Computed values

When Cd3SeTe2 [Imm2] is calculated with GGA-PBEsol, the crystal density is 5.774 g/cm^3, the mean nearest-neighbour (NN) spacing is 2.700 angstrom, the cell parameter a is 4.502 angstrom, the unit cell dimension b is 13.51 angstrom, the lattice constant c is 6.350 angstrom and the Cd-site bond length averaged over the 4 nearest neighbours is 2.757 angstrom.
When Ga2S2Se [P-3m1] (at 1 GPa) is calculated with rVV10, the V/N is 23 Å^3/atom.
When TiWCN [P3m1] (-2% uniaxial strain along [0001]) is calculated with DFT-LDA, the net spin moment is 0.0 Bohr magnetons per atom.
We ran GGA-PBE on Ni6BSi2 [P-62m] (+2.25% shear strain between [1-100] and [11-20]) and found that its mean nearest-neighbour (NN) spacing is 2.225 angstrom, its minimum first-shell distance around Ni is 2.070 angstrom and its maximum first-shell Ni–neighbour separation r_max is 2.861 angstrom.
When GeSn2N4 [P21/m] is calculated with GGA-PBEsol, the computed smallest direct gap is 0.532 eV.
When LiNbS3 [R-3] (-1.5% uniaxial strain along [1-100]) is calculated with GGA-PBEsol, the harmonic mean of the directional hole effective masses is 0.695 m_0, the ΔE vs. the undeformed cell is 1.037 meV per atom and the uniaxial stress (tension positive) is -1.095 GPa.
When Zr2N2O [P21/m] (-3% biaxial strain in the (001) plane) is calculated with GGA-PBE, the computed smallest direct gap is 1.574 eV.
When TiMo3N4 [P2/m] is calculated with r²SCAN+rVV10, the mean density of states in a window of roughly ±0.2 eV centred on EF is 0.419 states/eV per atom.
We ran rev-vdW-DF2 on Ge2Sc2Te5 [P-3m1] and found that its cell parameter a is 4.169 angstrom, its lattice constant c is 17.06 angstrom, its crystal density is 5.647 g/cm^3, its mean nearest-neighbour (NN) spacing is 2.916 angstrom, its minimum first-shell distance around Te is 2.843 angstrom and its maximum first-shell Te–neighbour separation r_max is 3.065 angstrom.
Experiment gives PbCl2 (Pnma) a volume of 25.91 Å³/atom (diffraction). When cotunnite (plumbous chloride) is calculated with r²SCAN, the V/N is 27 Å^3/atom.
When ordered In0.5Sc0.5N [Cm] (on the lattice of InGaN2) is calculated with GGA-PBE, the electron effective mass is 0.36 m_0.
We ran GGA-PBEsol on ordered In0.5Al0.5N [P3m1] (+1.6% biaxial strain in the (0001) plane) and found that its cell parameter a is 3.360 angstrom, its lattice constant c is 5.397 angstrom, its crystal density is 5.343 g/cm^3, its mean nearest-neighbour (NN) spacing is 1.964 angstrom, its minimum first-shell distance around In is 2.106 angstrom and its maximum first-shell In–neighbour separation r_max is 2.183 angstrom.
We ran GGA-PBE on BaCoFeAs2 [I-4m2] (+2% biaxial strain in the (001) plane) and found that its mean density of states in a window of roughly ±0.2 eV centred on EF is 0.631 states/eV per atom, its ΔE vs. the undeformed cell is 6.621 meV per atom and its mean in-plane normal stress in the tension-positive convention is 2.707 GPa.
When Pd2GeSi [P4mm] is calculated with r²SCAN, the computed band-gap energy is 0.0 eV.
We ran GGA-PBEsol on ReRu3 [P63/mmc] (+1.5% biaxial strain in the (10-10) plane) and found that its V/N is 14 Å^3/atom.
When Ta3Ti2C5 [C2/m] (+1.5% uniaxial strain along [010], other dimensions held) is calculated with AM05, the computed band-gap energy is 0.0 eV.
When BiSbS3 [R3m] is calculated with PBE+D3(BJ), the elastic stiffness coefficient c33 is 40.69 GPa and the elastic stiffness coefficient c44 is 23.83 GPa.
When HfIrGe2Si2 [C2] (at 5 GPa) is calculated with r²SCAN, the mean density of states in a window of roughly ±0.2 eV centred on EF is 0.468 states/eV per atom.
When Na3VF8 [Cmcm] is calculated with PBE+U, the V/N is 15 Å^3/atom.
We ran LAK on SnSeTe [P63mc] (remark: doubtful: it includes the strain energy of another functional's geometry) and found that its heat of formation is 0.1 eV atom⁻¹.
When PbSnSe3 [R3m] is calculated with DFT-LDA, the V/N is 25 Å^3/atom.
We ran optB88-vdW on In5Sn [R32] and found that its mean density of states in a window of roughly ±0.2 eV centred on EF is 0.508 states/eV per atom.
We ran PET-OMat-S (machine-learned potential) on PtPd3Ni2Si3 [Amm2] (+1% uniaxial strain along [100]) and found that its V/N is 13 Å^3/atom.
Experimentally, ZnS (wurtzite, P63mc) has a density of 4.09 g/cm³ (natural mineral). When rock-salt ZnS [Fm-3m] is calculated with r²SCAN, the crystal density is 4.985 g/cm^3, the mean nearest-neighbour (NN) spacing is 2.532 angstrom, the cell parameter a is 5.064 angstrom and the min. NN distance for Zn is 2.532 angstrom.